Calculated properties

Compound & Symmetry & System & Method & Remark & Result & experiment \\
\hline
TiTa3O8 & P2/m & - & DFT-PBE & - & magnetic moment 0.07 μB per atom & - \\
SnAl2 & P6222 & - & PET-OMat-S (machine-learned potential) & - & elastic constant C44 3.43 GPa & - \\
HfTa$_{2}$C$_{3}$ & I4/mmm, #139 & - & DFT-PBEsol & - & density of states within about 0.2 eV of the Fermi level 0.286 states/eV per atom; shear modulus (Hill average) 223.7 GPa; Young's modulus (Hill average) 541.8 GPa; elastic constant C11 587.5 GPa; elastic constant C12 228.2 GPa; elastic constant C13 117.4 GPa & - \\
Nb$_{3}$WO$_{8}$ & Cmmm, #65 & - & DFT-r2SCAN & - & longest distance from Nb to its first shell of neighbours 2.101 Å & - \\
TaVS$_{2}$Se$_{2}$ & P3m1, #156 & - & PBE+D3(BJ) & - & density of states within about 0.2 eV of the Fermi level 0.607 states/eV per atom; spin polarisation near the Fermi level -20.24 %; largest spin moment on one atom 0.800 μB & - \\
zinc indium telluride & I-4, #82 & - & PET-OMAD-S (machine-learned potential) & - & formation energy -0.32 eV per atom & - \\
CdSbS$_{2}$Br & C2/m, #12 & - & DFT-PBEsol & - & theoretical band gap 1.55 eV & - \\
Cd$_{2}$MgF$_{6}$ & P-3m1, #164 & - & DFT-PBEsol & - & elastic constant C33 142.6 GPa; elastic constant C44 52.92 GPa; Poisson's ratio (Hill average) 0.381; longitudinal speed of sound in a polycrystal 5.112 km/s; transverse speed of sound in a polycrystal 2.244 km/s; elastic Debye temperature 328.4 K & - \\
CsCl-type ruthenium aluminide & - & - & DFT-PBEsol & - & bulk modulus 221 GPa & bulk modulus = 208 GPa (polycrystal, experimental column of Table 8) \\
NiPt & P-6m2, #187 & - & DFT-r2SCAN & - & formation energy -0.04 eV per atom & NiPt (P4/mmm): formation enthalpy = -19 kJ/mol, or -0.096 eV/atom (298 K, calorimetry) \\
PtNiAl & P3m1, #156 & - & PET-OMat-S (machine-learned potential) & - & formation energy -0.45 eV per atom & - \\
MgGaAlO$_{4}$ & Imma, #74 & - & DFT-PBEsol & - & longest distance from Al to its first shell of neighbours 1.939 Å & - \\
IrRu$_{3}$ & Cmmm, #65 & at 4 GPa & vdW-DF-cx & - & magnetic moment 0.48 μB per atom & - \\
TaW$_{6}$N$_{7}$ & R-3, #148 & - & DFT-PBEsol & - & volume 10.1 Å³ per atom & - \\
NaNbO3 & R3c & - & DFT-PBE & - & formation energy -2.55 eV per atom & NaNbO3 (rhombic, Pbcm): formation enthalpy = -1325 kJ/mol, or -2.747 eV/atom (298 K) \\
GaAlN2 & P3m1 & - & DFT-PBE & - & bulk modulus 183 GPa & - \\
Se2SiO6 & P21/c & - & DFT-r2SCAN & doubtful & electron effective mass 1.15 electron masses & - \\
Mn$_{3}$PbSO$_{8}$ & Fdd2, #43 & - & PBE+U & - & lattice constant a 5.421 Å; lattice constant b 10.01 Å; lattice constant c 25.62 Å & - \\
strontium hafnate & Cmcm, #63 & - & PET-MAD-S 1.6+D3(BJ) (machine-learned potential) & - & volume 13.6 Å³ per atom & - \\
germanium diselenide & - & freestanding sheet & PW91 & - & work function 5.67 eV & - \\
Mg2Sn2As3 & R3m & -3% biaxial strain in the (10-10) plane & DFT-PBE & - & density of states within about 0.2 eV of the Fermi level 0.327 states/eV per atom; energy relative to the unstrained cell 11.15 meV/atom; mean in-plane stress, positive in tension -2.653 GPa & - \\
rock-salt PbSe & Fm-3m & - & rev-vdW-DF2 & - & volume 29.4 Å³ per atom & volume = 28.71 Å³/atom (diffraction) \\
MnCoPI & P3m1, #156 & - & DFT-PBEsol & - & magnetic moment 1.11 μB per atom & - \\
RuAl$_{2}$ & I4/mmm, #139 & -1.5% uniaxial strain along [100] & DFT-PBE & without LO-TO splitting & highest zone-center phonon 439 cm⁻¹ & - \\